DFT results

Crystal, Space group, Case, Method, Remark, Result, experimental value
Cd3In2O6 (cadmium indium oxide), R3m, -, DFT (PBEsol), -, bulk modulus 126 GPa, -
intermetallic Mg2HfPt3, P-3m1, "neutral missing Mg atom (next to 3 Hf, 3 Mg and 8 Pt), 36-atom host supercell", r2SCAN meta-GGA, -, density of states within about 0.4 eV of the Fermi level 0.436 states/eV per atom, -
intermetallic Fe4PtPd2Ni3, P4mm, "Co substituting for Fe (site 4 of 4), with 25% cobalt", DFT (PBEsol), -, density of states within about 0.4 eV of the Fermi level 0.975 states/eV per atom; spin polarisation near the Fermi level -49.13 %; net spin moment of the cell 12.8 μB; largest spin moment on one atom 2.813 μB, -
intermetallic HfZn3AlGa2, C2/m, -, SevenNet-0 (machine-learned potential), -, transverse speed of sound in a polycrystal 2.064 km/s; elastic Debye temperature 261.3 K, -
intermetallic YbCuAl2, C2/m, "Zr substituting for Yb (20-fold site), 1 out of 9", r2SCAN meta-GGA, -, lattice constant a 9.329 Å; lattice constant b 5.390 Å; lattice constant c 8.910 Å; mean distance from the doped site to its 20 nearest neighbours 3.272 Å; change in volume per atom -1.282 %, -
ε-indium monoselenide, -, "isolated sheet, 1 monolayer", rev-vdW-DF2, -, electron affinity 4.69 eV, "InSe (layered, R3m): electron affinity 4.45 eV (few layers)"
ZnOsF6 (zinc osmium fluoride), P3, -, DFT (PBEsol), doubtful, largest spin moment on one atom 1.826 μB, -
Ag2SiTe3, Cmc2_1, "(010) surface plane, slab thickness = 3.8 Å", DFT (PBEsol), -, theoretical band gap 1.16 eV, -